[HSE06] W2CrSe4Te2 in P3m1 (remark: not the ground state; doubtful): theoretical E_g = 1.19 eV
[HISS] Rb₂NbSeBr₃Cl₂ in Fmm2: theoretical E_g = 2.80 eV
[PBEsol] CdTlN3O6 in R3: theoretical E_g = 1.99 eV
[BLYP+U] ordered CuGaS₀.₅Te₁.₅ in C2: theoretical E_g = 0.26 eV
[rVV10] ZrSn2S3Se3 in P3m1, -1% biaxial strain in the (0001) plane: theoretical E_g = 0.26 eV
[r²SCAN] MnPd₂In in Fm-3m, external pressure of 5 GPa: theoretical E_g = 0.00 eV
[HSEsol+SOC] AgCuO2 in Pmna (remark: doubtful: the run may have ended in a false, metastable or unconverged electronic or spin state): theoretical E_g = 0.00 eV
[MS-B86bl] chalcopyrite ZnSnN₂, external pressure of 5 GPa (remark: doubtful: the gap is so narrow that the bands may be crossed or inverted): theoretical E_g = 0.05 eV
[HSE06] Mg₂BeZnS₄ in R3m, cell parameters taken from Mg₂BeCdS₄: theoretical E_g = 3.76 eV
[HSE06+D3] β-GaSe in P63/mmc, -0.75% uniaxial strain along [1-100]: theoretical E_g = 2.02 eV; vs experiment: unstrained GaSe (P63/mmc): band gap = 1.98 eV (295 K, optical absorption)
[HSE06] Zn₂Pb₃Te₅ in I-4m2: theoretical E_g = 0.71 eV
[mBJ] SrCa₂Se₃ in P-3m1: theoretical E_g = 2.96 eV
[r²SCANh] ordered Ga₀.₂₅Al₀.₇₅P₀.₅Sb₀.₅ in R3m: theoretical E_g = 0.64 eV
[MS1] Li₃LaSb₂ in P-3m1: theoretical E_g = 0.23 eV
[evGW@r²SCAN] CaMgTl₂Cl₆ in R-3: theoretical E_g = 7.18 eV
[r²SCAN+rVV10] Sn₃Te in P4/mmm: theoretical E_g = 0.00 eV
[r²SCAN] CdZn₂S₂Se in Imm2: theoretical E_g = 1.71 eV
[HSE06] RbY₂InS₄ in P-6m2, ε_biax = -1% in the (11-20) plane: theoretical E_g = 2.34 eV
[HSEsol] SrZn₂AlSi in Imm2: theoretical E_g = 0.00 eV
[HSE06+D3(BJ)] SnPtSSe₃ in P3m1: theoretical E_g = 0.33 eV
[r²SCAN] Ag₂ZnGa in I-4m2: theoretical E_g = 0.00 eV
[vdW-DF-C09] IrSF in P3m1, external pressure of 2 GPa: theoretical E_g = 0.87 eV
[M05-2X] Tl₂TiBr₆ in C2/m: theoretical E_g = 5.34 eV
[PBEsol] ordered Na₀.₅Li₀.₅ScTe₂ in I-4: theoretical E_g = 1.92 eV
[r²SCANh] CsInBr₃ in Imm2, ε_biax = -1.5% in the (001) plane: theoretical E_g = 3.68 eV
[HSE06] YVO₄ in I4₁/a, cell parameters taken from ScVO₄: theoretical E_g = 4.46 eV; vs experiment: unstrained YVO4 (zircon, I41/amd): band gap = 3.8 eV (single crystal, optical absorption and reflectance)
[PBEsol] Ti₂Rh₂Co₃Ni in Fmmm: theoretical E_g = 0.00 eV
[HSE06] 4H-Ag, +2.4% [11-20] uniaxial strain: theoretical E_g = 0.00 eV; vs experiment: unstrained Ag (Fm-3m): band gap = 0 eV (a metal, no gap)
[LDA (VWN)] KMg₄SbBi₂ in P4/mmm: theoretical E_g = 0.59 eV
[r²SCAN] ZrSnO₄ in C2/m: theoretical E_g = 4.03 eV
[HSE06] InN in F-43m, -0.8% biaxial strain in the (001) plane: theoretical E_g = 0.54 eV; vs experiment: unstrained InN (zincblende, F-43m): band gap = 0.61 eV (direct)
[PBEsol] Ti₂Ru₃Al in P4/mmm, ε_biax = +1.2% in the (001) plane: theoretical E_g = 0.00 eV